{"formula": "As2PSb3Sc6", "sg": "C2/m", "xc": "MACE-MPA-0 (machine-learned potential)", "isotropic shear modulus μ (Hill approximation) [GPa]": 44.00, "VRH-averaged elastic modulus E [GPa]": 110.2, "Poisson's ratio (Voigt–Reuss–Hill average)": 0.253, "aggregate compressional wave velocity VP [km s⁻¹]": 5.161, "vt (polycrystal) [km s⁻¹]": 2.969, "elastic-constant Debye temperature TD [K]": 347.1}
{"formula": "In2Ga2AlP5", "sg": "R3m", "xc": "PET-MAD-S 1.6 (machine-learned potential)", "bulk elastic modulus [GPa]": 72}
{"formula": "K3YLu2Te6", "sg": "C2/m", "xc": "r2SCAN+rVV10", "remark": "doubtful", "conduction-band effective mass [mₑ]": 0.46}
{"formula": "BaZrO3", "sg": "Imma", "case": "on the lattice of SrZrO3", "xc": "DFT (r2SCAN)", "calculated minimum direct band gap [eV]": 3.959, "measured": "unstrained BaZrO3 (cubic perovskite, Pm-3m): smallest direct gap = 4.86 eV (UV-visible transmittance)"}
{"formula": "zincblende OZn", "xc": "PBEsol+D3", "volume per atom [A^3/atom]": 11.7, "measured": "OZn (P63mc): volume = 11.90 Å³/atom (298 K, diffraction)"}
{"formula": "MgSn2Bi2", "sg": "Cmc21", "xc": "TASK", "remark": "doubtful", "density of states N(E) averaged over approximately EF ± 0.4 eV [states/eV per atom]": 0.365}
{"formula": "LiSSbSe", "sg": "Pm", "case": "constrained to the LiSeAsS lattice", "xc": "DFT (PBEsol)", "⟨dNN⟩ [Å]": 2.513, "avg. 1NN shell distance (Sb site) [Å]": 2.391}
{"formula": "CoIrV", "sg": "P6_3/mmc", "case": "+0.75% biaxial strain parallel to (0001)", "xc": "MACE-MPA-0 (machine-learned potential)", "minimum optical phonon frequency ω_min at the Γ point (imaginary modes negative) [1/cm]": 85.37}
{"formula": "Bi2O2Se", "sg": "I4/mmm", "case": "uniaxially strained by -0.5% along [100]", "xc": "DFT (r2SCAN)", "lattice constant c [Å]": 12.30, "density [g/cm^3]": 9.454, "⟨dNN⟩ [Å]": 2.509, "min. O–1NN distance [Å]": 2.313, "first-shell O bond distance (max.) [Å]": 2.320, "mean transverse strain ε_trans [%]": 0.159, "measured": "unstrained Bi2O2Se (I4/mmm): a = 3.886, c = 12.207 Å (high-resolution X-ray diffraction)"}
{"formula": "CdHg4S3Te2", "sg": "Cm", "xc": "hybrid DFT (HSE06)", "remark": "doubtful: the gap is so narrow that the bands may be inverted", "conduction-band effective mass [mₑ]": 0.03}
{"formula": "Cu2Ga2MgSr", "sg": "P-3m1", "case": "constrained to the SrMgAu2Ga2 lattice", "xc": "DFT (PBEsol)", "ρph(300 K) in the ab plane [μΩ-cm]": 12.18, "phonon resistivity ρph parallel to c at T = 300 K [μΩ-cm]": 97.14, "electron-phonon coupling constant λ": 0.394, "mean free path of electrons at 300 K [nm]": 8.886}
{"formula": "Hg4S2SeTe", "sg": "Cm", "xc": "PBEsol+D3(BJ)", "formation energy from the elements [eV atom⁻¹]": -0.20}
{"formula": "In7AlP8", "sg": "F-43m", "case": "on the lattice of In7AlAs8", "xc": "DFT (PBEsol)", "calculated minimum direct band gap [eV]": 0.255}
{"formula": "Rh4CuAl5", "sg": "P4/mmm", "xc": "PET-OMat-S (machine-learned potential)", "remark": "without LO-TO splitting", "maximum zone-center phonon frequency (no LO-TO splitting) [1/cm]": 386}
{"formula": "Al2AsBiTe4", "sg": "P2/m", "xc": "DFT (LDA)", "minimum optical phonon frequency ω_min at the Γ point (imaginary modes negative) [1/cm]": -47.07}
{"formula": "B2GeMo4Sn", "sg": "P-6m2", "xc": "PET-MAD-S 1.6 (machine-learned potential)", "isotropic shear modulus μ (Hill approximation) [GPa]": 110.3, "VRH-averaged elastic modulus E [GPa]": 276.1, "single-crystal elastic constant C11 [GPa]": 313.3, "single-crystal elastic constant C12 [GPa]": 107.2, "single-crystal elastic constant C13 [GPa]": 127.3, "single-crystal elastic constant C33 [GPa]": 312.8}
{"formula": "AgBr4Cu2K", "sg": "I222", "xc": "hybrid DFT (HSE06)", "calculated minimum direct band gap [eV]": 3.886, "hole effective mass (harmonic mean over directions) [mₑ]": 1.250}
{"formula": "HfO4Sn", "sg": "P-42_1m", "xc": "DFT (PBEsol)", "minimum optical phonon frequency ω_min at the Γ point (imaginary modes negative) [1/cm]": 93.76, "κ_lat ⊥ c at 300 K [W/(m K)]": 16.53}
{"formula": "Sc3Ru2Cd", "sg": "P4/mmm", "xc": "SG4", "bulk elastic modulus [GPa]": 110}
{"formula": "TiPd5Zn", "sg": "P4/mmm", "xc": "DFT (r2SCAN)", "formation energy from the elements [eV atom⁻¹]": -0.49}
{"formula": "AlAs3In3N", "sg": "R3m", "xc": "hybrid DFT (HSE06)", "formation energy from the elements [eV atom⁻¹]": -0.23}
{"formula": "4H-Au", "sg": "P6_3/mmc", "xc": "DFT (r2SCAN)", "volume per atom [A^3/atom]": 17.6, "measured": "Au (Fm-3m): volume = 16.96 Å³/atom (diffraction)"}
{"formula": "Mo2W", "sg": "Fd-3m", "case": "constrained to the WCr2 lattice", "xc": "optB86b-vdW", "calculated Eg [eV]": 0.00}
{"formula": "AsMgPSi", "sg": "I2_12_12_1", "xc": "MACE-MPA-0+D3(BJ) (machine-learned potential)", "isotropic shear modulus μ (Hill approximation) [GPa]": 24.84, "VRH-averaged elastic modulus E [GPa]": 67.36, "Poisson's ratio (Voigt–Reuss–Hill average)": 0.356, "aggregate compressional wave velocity VP [km s⁻¹]": 6.062, "vt (polycrystal) [km s⁻¹]": 2.866, "elastic-constant Debye temperature TD [K]": 344.1}
{"formula": "Ge2Si2TiV", "sg": "C2", "xc": "DFT (r2SCAN)", "volume per atom [A^3/atom]": 14.2}
{"formula": "Cu2In4Ni", "sg": "R-3m", "case": "+3% biaxial strain parallel to (0001)", "xc": "PET-MAD-S 1.6 (machine-learned potential)", "minimum optical phonon frequency ω_min at the Γ point (imaginary modes negative) [1/cm]": 61.21}
{"formula": "AlBN2", "sg": "Pm", "case": "uniaxially strained by +1% along [100]", "xc": "rVV10", "minimum optical phonon frequency ω_min at the Γ point (imaginary modes negative) [1/cm]": 273.8}
{"formula": "Ge2Mo2TaTi", "sg": "P4mm", "xc": "PBEsol+SOC", "calculated Eg [eV]": 0.00}
{"formula": "InPdSb", "sg": "P3m1", "xc": "DFT (r2SCAN)", "density of states N(E) averaged over approximately EF ± 0.2 eV [states/eV per atom]": 0.417, "average electron speed at the Fermi level [10⁵ m/s]": 9.535, "unscreened plasma energy averaged over polarisation directions [eV]": 7.369, "free-carrier plasma energy in the ab plane [eV]": 8.152, "c-axis unscreened plasma energy [eV]": 5.477, "directionally averaged resistivity–mean free path product [10⁻¹⁶ Ω m²]": 9.625}
{"formula": "InPdY", "sg": "P-62m", "xc": "hybrid DFT (HSE06)", "density of states N(E) averaged over approximately EF ± 0.4 eV [states/eV per atom]": 0.488, "ω_max(Γ) of the simulation cell [1/cm]": 174.8}
{"formula": "Au2Si2Sr", "sg": "I4/mmm", "xc": "DFT (r2SCAN)", "density [g/cm^3]": 8.998, "⟨dNN⟩ [Å]": 2.656, "lattice constant a [Å]": 4.428, "lattice constant c [Å]": 10.12, "⟨dNN⟩ (Au site, 4-fold coordination) [Å]": 2.589, "measured": "a = 4.37, c = 10.14 Å (diffraction)"}
{"formula": "Nb2AuC", "sg": "R-3m", "case": "+1.5% biaxial strain in the (10-10) plane, other dimensions held", "xc": "MACE-MPA-0 (machine-learned potential)", "minimum optical phonon frequency ω_min at the Γ point (imaginary modes negative) [1/cm]": 62.97}